Hf2CuZnSi4 (P-4m2, tetragonal), Zn-site Al, 1-in-4 replacement by DFT-PBEsol -> unit-cell parameter a 3.669 Å, unit-cell edge length c 8.933 Å, mean distance between the dopant and its 8 nearest neighbours 2.550 Å, ΔV_atom/V_atom 0.226 %
CaBi2O4 (Imma, orthorhombic), Bi-site Ge (4-fold site), 1-in-8 replacement by DFT-r2SCAN -> unit-cell parameter a 6.639 Å, lattice parameter b 7.150 Å, unit-cell edge length c 9.677 Å, mean distance between the dopant and its 4 nearest neighbours 1.802 Å, ΔV_atom/V_atom -3.769 %
Y2Sc3AlN6 (P3m1, trigonal) by DFT (LDA) -> unit-cell parameter a 3.195 Å, unit-cell edge length c 15.56 Å
ZrO2 (Ccce, orthorhombic), Zr-site Y, +1.5% equibiaxial strain parallel to (110), Y doping level 12.5% by DFT-PBE -> unit-cell parameter a 5.125 Å, lattice parameter b 5.200 Å, unit-cell edge length c 5.359 Å, mean distance between the dopant and its 4 nearest neighbours 2.270 Å, ΔV_atom/V_atom 1.106 %
AlPS4 (I-4, tetragonal), P-site Ge, 12.5% Ge-doped by DFT-r2SCAN -> unit-cell parameter a 5.565 Å, unit-cell edge length c 8.824 Å, mean distance between the dopant and its 4 nearest neighbours 2.209 Å, ΔV_atom/V_atom 0.408 %
InGa2SbBi2 (P3m1), Pb substituting for Ga (next to 4 Bi), 1 in 8 by DFT-r2SCAN -> unit-cell parameter a 4.591 Å, unit-cell edge length c 11.24 Å, mean distance between the dopant and its 4 nearest neighbours 3.008 Å, ΔV_atom/V_atom 3.160 %
Ga2In3As5 (Cm, monoclinic) by DFT-r2SCAN -> unit-cell parameter a 7.273 Å, lattice parameter b 4.201 Å, unit-cell edge length c 17.31 Å
Mg2Hg2SeS3 (Fmm2), Sb substituting for S (site 1 of 2), 1 in 12 by DFT-r2SCAN -> unit-cell parameter a 8.364 Å, lattice parameter b 8.311 Å, unit-cell edge length c 11.82 Å, mean distance between the dopant and its 4 nearest neighbours 2.740 Å, ΔV_atom/V_atom 2.280 %
CdHgSSe (R3m) by DFT (LDA) -> unit-cell parameter a 4.183 Å, unit-cell edge length c 20.52 Å, calculated density 6.792 g cm⁻³, ⟨dNN⟩ 2.540 Å, smallest interatomic separation 2.514 Å
InGaAlP3 (Imm2, orthorhombic) by DFT-PBEsol -> unit-cell parameter a 3.946 Å, lattice parameter b 3.954 Å, unit-cell edge length c 16.82 Å, calculated density 3.852 g cm⁻³, ⟨dNN⟩ 2.397 Å, smallest interatomic separation 2.372 Å
Hf (Fm-3m) by DFT-PBE -> unit-cell parameter a 4.487 Å
AlH3 (Pnnm, orthorhombic) by DFT-PBE -> unit-cell parameter a 5.455 Å, lattice parameter b 7.433 Å, unit-cell edge length c 5.811 Å, calculated density 1.269 g cm⁻³, ⟨dNN⟩ 1.718 Å, smallest interatomic separation 1.698 Å; vs lab value: a = 5.381, b = 7.356, c = 5.775 Å (synchrotron X-ray powder diffraction, on the paper's own axes); AlH3 (α, R-3c): density = 1.477 g/cm³